* CsAlCl4 [I41/a]: r²SCAN+rVV10 magnetic moment 0.00 μ_B/atom
* orthorhombic RbMnO2 [Cmcm, #63]: r²SCAN+rVV10 bulk elastic modulus 38 GPa
* tetragonal FeF3 [P42/mnm, #136]: r²SCAN+U crystal density 3.67 g/cm³, E_compound − E_competing phases 40 meV per atom; vs experimental value: FeF3 (hexagonal): density = 3.52 g/cm³
* monoclinic Ti2SnO6 [P21/c, #14]: r2SCAN meta-GGA magnetic moment 0.00 μ_B/atom
* rhombohedral Ba2Sr2P2Te [R-3m, #166]: r²SCAN+rVV10 E_form -1.51 eV per atom
* triclinic CuScWCl7 [P-1, #2]: r²SCAN+rVV10 volume per atom 22.4 Å^3/atom
* rhombohedral CsKCo2O5 [R-3m, #166]: r²SCAN+U crystal density 3.97 g/cm³
* orthorhombic La3FeO6 [Cmc21, #36]: PBEsol+DMFT at 600 K, paramagnetic maximum DMFT instantaneous local moment √⟨m_z²⟩ 4.68 Bohr magnetons, largest long-lived local moment along one axis in paramagnetic DMFT 4.6 Bohr magnetons, computed energy gap of the paramagnetic state from dynamical mean-field theory 3.9 eV
* rhombohedral K4FeTe3O12 [R3m, #160]: r2SCAN meta-GGA crystal density 4.58 g/cm³, E_compound − E_competing phases 74 meV per atom, cohesive energy of the solid 3.87 eV per atom
* triclinic Cr2VO5 [P-1, #2]: r²SCAN+U crystal density 4.87 g/cm³, E_compound − E_competing phases 9 meV per atom
* hexagonal NaMnInS3 [P63mc, #186]: r2SCAN meta-GGA magnetisation with non-collinear order allowed 0.00 T, m_net per magnetic atom (spins free to rotate) 0.00 Bohr magnetons
* orthorhombic Sc3AlC4 [Immm, #71]: r2SCAN meta-GGA magnetic moment 0.00 μ_B/atom
* rhombohedral MnSiF6 [R-3, #148]: r²SCAN+rVV10 crystal density 3.60 g/cm³, E_compound − E_competing phases -64 meV per atom, cohesive energy of the solid 4.98 eV per atom
* tetragonal Pd2PtF6 [P42/mnm, #136]: r2SCAN meta-GGA volume per atom 14.3 Å^3/atom
* monoclinic Li2MnVO4 [P2/m, #10]: r²SCAN+U (remark: the magnetic order is undecided) magnetic moment 0.75 μ_B/atom
* tetragonal YCo2S [P4mm, #99], nonmagnetic calculation: r2SCAN meta-GGA volume per atom 15.2 Å^3/atom
* L10 VIr: r2SCAN meta-GGA maximum magnetic moment on an individual atom 0.67 Bohr magnetons, magnetization 0.00 T, absolute DOS spin polarization at EF 0.0 %, energy of the lowest non-ferromagnetic order relative to the ferromagnetic state -15 meV per magnetic atom
* tetragonal Bi2O2IBr [P4/nmm, #129]: HSE06+D3 computed smallest valence-to-conduction band separation at the same k-point 2.79 eV, crystal density 8.43 g/cm³
* monoclinic La2GaAlO6 [P21/c, #14]: r2SCAN meta-GGA magnetic moment 0.00 μ_B/atom
* rhombohedral NaPrMn2O6 [R32, #155]: HSE06 hybrid DFT E_form -2.14 eV per atom
* monoclinic Ba(IO3)2 [C2/c, #15]: r2SCAN meta-GGA E_form -1.14 eV per atom; vs experimental value: formation enthalpy = -1027 kJ/mol (298 K)
* monoclinic Cs3Co2O5 [Cm, #8]: r²SCAN+U volume per atom 24.1 Å^3/atom
* monoclinic NiTeO3·H2O [P21, #4]: r²SCAN+U computed smallest valence-to-conduction band separation at the same k-point 3.65 eV
* tetragonal UZr2O6 [P42/nmc, #137]: r2SCAN meta-GGA volume per atom 11.8 Å^3/atom
* Rb3IrO4 [I4/mmm]: GGA-PBE magnetic moment 0.00 μ_B/atom
* Na3BS3 [R-3c]: GGA-PBE magnetic moment 0.00 μ_B/atom
* tetragonal Lu2HfH2O4 [P42/nmc, #137]: HSE06 hybrid DFT computed smallest valence-to-conduction band separation at the same k-point 4.16 eV
* tetragonal BaWO4 [I-42m, #121]: r2SCAN meta-GGA bulk elastic modulus 45 GPa; vs experimental value: BaWO4 (scheelite, I41/a): bulk modulus = 57 GPa (powder x-ray diffraction under pressure)
* hexagonal NaZnAs [P63/mmc, #194]: HSE06 hybrid DFT computed bandgap 1.34 eV
* monoclinic RbMn6As7O24 [P21/m, #11]: r²SCAN+U E_form -1.76 eV per atom
* orthorhombic K2NaAlAs2 [Ibam, #72]: HSE06 hybrid DFT computed bandgap 1.95 eV
* ZrBr [P-6m2]: GGA-PBE magnetic moment 0.00 μ_B/atom